Al7P2As4Sb in R3m, at 4 GPa by PBEsol => theoretical energy gap 0.00 eV
rhombohedral CSi$_5$ in R32, (0001)-plane biaxial strain: -1% by Tersoff (force field) => cell volume per atom 15.6 Å^3/atom
orthorhombic zinc diphosphide in Pna2$_1$, under an applied pressure of 10 GPa by r2SCAN => hole eff. mass (directional harmonic avg.) 0.377 m_e [experimental value: ZnP2 (P21/c) at ambient pressure: hole mass = 4.27 m_e (along a, exciton reflectivity and transmission spectra)]
monoclinic Ti$_2$Rh$_2$ZnCu in C2/m by LDA => average DOS within approximately ±0.2 eV of the Fermi level 0.666 states/eV per atom
monoclinic In$_5$AlP$_6$ in Pm, (010)-plane biaxial strain: +2.25% by r2SCAN => hole eff. mass (directional harmonic avg.) 0.194 m_e, energy relative to the unstrained structure 10.94 meV per atom, average in-plane stress (tensile positive) 3.103 GPa
K4Au2PBi in Amm2, +2% uniaxial strain along [100], other dimensions held by DD-r²SCANH => theoretical energy gap 1.79 eV
orthorhombic Pb$_2$MgSe$_3$ in Immm by HSE06 => crystallographic density D$_x$ 7.059 g cm⁻³, nearest-neighbor distance averaged over all atoms 2.868 Å, lattice parameter along the a axis 4.144 Å, lattice constant b 6.039 Å, lattice constant c 12.70 Å, ⟨d⟩ from the Pb site to its 6 NNs 3.056 Å
tetragonal Ti$_2$TaSn in P4$_2$/mmc, (001)-plane biaxial strain: +2% by optB88-vdW => average DOS within approximately ±0.2 eV of the Fermi level 1.681 states/eV per atom
monoclinic Sc$_6$As$_3$Sb$_2$Bi in C2/m by SevenNet-0 (machine-learned potential) => bulk modulus B 73 GPa
AlB4N5 in Imm2 by PBEsol => cell volume per atom 6.7 Å^3/atom
monoclinic CuHgAlSe$_3$ in Cm by HSE06 => theoretical energy gap 0.93 eV
TaNb4Ru5 in P2/m, +0.8% uniaxial strain along [001] by r2SCAN => lattice parameter along the a axis 6.924 Å, lattice constant b 3.063 Å, lattice constant c 7.518 Å, crystallographic density D$_x$ 11.09 g cm⁻³, nearest-neighbor distance averaged over all atoms 2.645 Å, shortest bond length from Ta to its first coordination sphere 2.639 Å